Calculated properties

When mercury at the gallium position in ordered Ga0.5Al0.5BAs2 (space group Amm2, No. 38) (1 in every 4 substituted) is calculated with r²SCAN, the lattice constant a is 3.635 Å, the lattice constant b is 7.302 Å, the lattice constant c is 10.99 Å, the mean distance from the doped site to its 4 nearest neighbours is 2.541 Å and the change in volume per atom is 0.986 %. When ordered In0.25Al0.75P0.75As0.25 (space group Pmm2, No. 25) is calculated with r²SCAN, the lattice constant a is 3.979 Å, the lattice constant b is 3.981 Å and the lattice constant c is 11.28 Å. We ran r²SCAN on magnesium at the vanadium position in VLiSe2 (space group R3m, No. 160) (1 in every 7 substituted) and found that its lattice constant a is 3.597 Å, its lattice constant c is 20.00 Å, its mean distance from the doped site to its 6 nearest neighbours is 2.716 Å and its change in volume per atom is 10.15 %. When ordered Sn0.5Ge0.5Te (space group C2, No. 5) is calculated with r²SCAN, the lattice constant a is 7.552 Å, the lattice constant b is 13.68 Å and the lattice constant c is 7.551 Å. We ran r²SCAN on Al10Cu4Ru (space group I4/mmm, No. 139) and found that its lattice constant a is 4.057 Å and its lattice constant c is 29.07 Å. We ran HSE on cadmium at the lithium position in alpha-lithium oxide (1 in every 32 substituted) and found that its lattice constant a is 4.657 Å, its mean distance from the doped site to its 4 nearest neighbours is 2.284 Å and its change in volume per atom is 6.030 %. We ran r²SCAN on bismuth at the tellurium position (site 1 of 2) in ordered PbS0.4Te0.6 (space group C2/m, No. 12) (1 in every 9 substituted) and found that its lattice constant a is 7.760 Å, its lattice constant b is 4.434 Å, its lattice constant c is 18.47 Å, its mean distance from the doped site to its 6 nearest neighbours is 3.223 Å and its change in volume per atom is 0.376 %. When hafnium at the antimony position in SnSb2Te4 (space group R-3m, No. 166) (1 in every 8 substituted) is calculated with r2SCAN+rVV10, the lattice constant a is 4.346 Å, the lattice constant c is 41.77 Å, the mean distance from the doped site to its 6 nearest neighbours is 2.917 Å and the change in volume per atom is -0.112 %. When lithium at the aluminum position in AlTi2N MAX phase (1 in every 8 substituted) is calculated with r²SCAN, the lattice constant a is 2.985 Å, the lattice constant c is 13.64 Å, the mean distance from the doped site to its 12 nearest neighbours is 2.921 Å and the change in volume per atom is 0.726 %. We ran GGA-PBEsol on ruthenium at the iron position (next to 6 Fe and 2 Mn) in Co2Fe4Mn (space group Fmm2, No. 42) (dopant: Ru, 25%) (remark: doubtful) and found that its lattice constant a is 2.677 Å, its lattice constant b is 4.221 Å, its lattice constant c is 28.01 Å, its mean distance from the doped site to its 8 nearest neighbours is 2.509 Å and its change in volume per atom is 4.266 %. We ran rVV10 on tritin tetroxide (space group P2_1/c, No. 14) and found that its lattice constant a is 8.290 Å, its lattice constant b is 4.961 Å and its lattice constant c is 5.875 Å. When SnHfS4 (space group P3m1, No. 156) is calculated with r2SCAN+D3(BJ), the lattice constant a is 3.645 Å and the lattice constant c is 23.81 Å. We ran r²SCAN on iron at the manganese position in quadruple perovskite Mn4Cu3CaO12 (dopant: Fe, 12.5%) and found that its lattice constant a is 7.233 Å, its mean distance from the doped site to its 6 nearest neighbours is 1.961 Å and its change in volume per atom is 0.752 %. When Na substituting for Mg in rock-salt MgSe (space group Fm-3m) (1 in 27) is calculated with r²SCAN, the lattice constant a is 5.483 Å, the mean distance from the doped site to its 6 nearest neighbours is 2.844 Å and the change in volume per atom is 0.536 %. When BiYLa (space group P4/nmm, No. 129) is calculated with r²SCAN, the lattice constant a is 4.677 Å and the lattice constant c is 8.991 Å. When NbOCl2Br (space group C2, No. 5) is calculated with rVV10, the lattice constant a is 12.54 Å, the lattice constant b is 3.915 Å and the lattice constant c is 10.94 Å. We ran r²SCAN on Ba substituting for Ca in CaCu3O4 (space group Cmmm) (1 in 4) and found that its lattice constant a is 5.437 Å, its lattice constant b is 10.87 Å, its lattice constant c is 3.453 Å, its mean distance from the doped site to its 8 nearest neighbours is 2.714 Å and its change in volume per atom is 6.236 %. When cobalt at the silicon position in B20 nickel monosilicide (space group P2_13, No. 198) (1 in every 16 substituted) is calculated with r²SCAN, the lattice constant a is 4.459 Å, the mean distance from the doped site to its 7 nearest neighbours is 2.497 Å and the change in volume per atom is -0.368 %. We ran GGA-PBEsol on NpOSe (space group P4/nmm, No. 129) and found that its lattice constant a is 3.812 Å, its lattice constant c is 6.876 Å, its density is 11.04 g/cm³, its mean distance to the nearest neighbour is 2.519 Å and its mean distance from Np to its 4 nearest neighbours is 2.282 Å. When it is measured, a = 3.873, c = 6.924 Å (100 K, diffraction). When Cu7Pt4Rh (space group P-3m1, No. 164) is calculated with r²SCAN, the lattice constant a is 2.690 Å and the lattice constant c is 25.27 Å. When CuInSb (space group F-43m, No. 216) is calculated with r²SCAN, the lattice constant a is 6.432 Å, the density is 7.491 g/cm³, the mean distance to the nearest neighbour is 2.785 Å and the mean distance from Sb to its 4 nearest neighbours is 2.785 Å. We ran r²SCAN on potassium at the barium position (10-fold site) in V3Ba2O9 (space group P2_1, No. 4) (1 in every 4 substituted) and found that its lattice constant a is 8.175 Å, its lattice constant b is 5.987 Å, its lattice constant c is 9.311 Å, its mean distance from the doped site to its 10 nearest neighbours is 2.895 Å and its change in volume per atom is -0.570 %. We ran r²SCAN on phosphorus at the germanium position (site 1 of 3) in Si8C5Ge3 (space group Cm, No. 8) (1 in every 6 substituted) and found that its lattice constant a is 21.94 Å, its lattice constant b is 3.326 Å, its lattice constant c is 5.988 Å, its mean distance from the doped site to its 4 nearest neighbours is 2.248 Å and its change in volume per atom is -0.983 %. When sodium at the germanium position in rutile germanium dioxide (space group P4_2/mnm, No. 136) (1 in every 16 substituted) is calculated with r²SCAN, the lattice constant a is 4.452 Å, the lattice constant c is 2.887 Å, the mean distance from the doped site to its 6 nearest neighbours is 2.095 Å and the change in volume per atom is 2.518 %.